Simulation summary

| Compound | Space group | Theory | Bulk modulus [GPa] | expt. |
|---|---|---|---|---|
| ReGaSi | P4/nmm | DFT-r2SCAN | 221 | - |
| WSeS | P-3m1 | r2SCAN+D4 | 51 | - |
| HfTaN | P4/nmm | DFT-PBEsol | 239 | - |
| alpha-MoB2 | P6/mmm | DFT-r2SCAN | 314 | bulk modulus = 317 GPa (powder, synchrotron XRD in a diamond anvil cell to 32.1 GPa) |
| Ga2GeTe | I-42d | DFT-r2SCAN | 53 | - |
| Mn2Al3 | P4132 | DFT-r2SCAN | 85 | - |
| Sc2Si3O9 | P-1 | DFT-r2SCAN | 142 | - |
| HfTaPS | Imm2 | DFT-r2SCAN | 184 | - |
| ordered Ta0.5Nb0.5C | R-3m | DFT-r2SCAN | 325 | - |
| zincblende MnSe | F-43m | DFT-r2SCAN | 52 | - |
| HfZr3Tl2C2 | P3m1 | DFT-r2SCAN | 128 | - |
| Sc4TiN5 | I4/m | DFT-PBEsol | 230 | - |
| HgAsO2 | P21/c | r2SCAN+rVV10 | 37 | - |
| Li2GeAs2 | Fdd2 | r2SCAN+rVV10 | 43 | - |
| LaCu4Ti2TaO12 | P-1 | r2SCAN+U | 205 | - |
| BeB2O4 | I-42d | DFT-r2SCAN | 291 | - |
| Cs2PbSnBi2 | Pnma | DFT-r2SCAN | 8 | - |
| MnSnN2 | Pna21 | r2SCAN+rVV10 | 140 | - |
| CuMg5O6 | C2/m | r2SCAN+U | 165 | - |
| Cu3In | I4/mmm | DFT (LDA) | 149 | - |
| HfNb | Pm-3m | DFT-r2SCAN | 91 | - |
| RaSiO3 | P-1 | DFT-r2SCAN | 62 | - |
| NaSnBr3 | R3c | r2SCAN+rVV10 | 13 | - |
| Mn2Fe2AsS | Cmcm | DFT-r2SCAN | 95 | - |
| ordered Ga0.25Al0.75As | P-43m | DFT-r2SCAN | 75 | - |
| W2Mo5Tc4RuAl2 | P4/mmm | DFT-PBEsol | 269 | - |
| LiRhTiO4 | Imma | DFT-r2SCAN | 128 | - |
| CdSb2I2 | R-3m | r2SCAN+D4 | 18 | - |
| Sc2TcRu | Fm-3m | DFT-r2SCAN | 145 | - |
| BiSn4PTe4 | I4/m | DFT-r2SCAN | 43 | - |
| Na5Mn2GaF12 | P-1 | r2SCAN+U | 53 | - |
| LiLa2VO6 | C2 | DFT-r2SCAN | 106 | - |